Computed values

compound; symmetry; case; method; remark; volume [Å3/atom]; experimental value
Ag3I2ClBr6; C2/m, No. 12; -; r2SCAN; -; 30.7; -
Ti2Fe7; Fmmm, No. 69; -; PBEsol; -; 11.7; -
ordered Sr0.5Ca0.5Co2Al2N4; P1, No. 1; -; PBEsol; -; 10.8; -
chalcopyrite AgGaTe2; -; (001) biaxial strain, ε = +1%; MACE-MPA-0 (machine-learned potential); -; 32.0; unstrained AgGaTe2 (I-42d): volume = 29.51 Å³/atom (diffraction)
La2Mn2CGe2; C2/m; -; PBEsol; -; 18.0; -
Rb3ClBr2; P-3m1, No. 164; -; PBEsol; -; 38.3; -
MnAu9Co2; P4/mmm, No. 123; -; PET-OMat-S (machine-learned potential); -; 16.8; -
Zn4Ag3; I4/mmm, No. 139; -; PET-OMAD-S (machine-learned potential); doubtful: it relaxed to a cell whose proportions differ from the given one's by over 8%; 14.9; -
RhSnTe; P21/c; at 0.5 GPa; PBEsol; -; 21.9; -
HfO; P-62m, No. 189; -2% axial strain in the [11-20] direction; MACE-MPA-0 (machine-learned potential); -; 12.6; -
PdTe2; P-3m1, No. 164; -; LDA; -; 23.5; volume = 23.90 Å³/atom (113 K, diffraction)
MnFe6Ga6; Immm, No. 71; -; r2SCAN; -; 13.7; -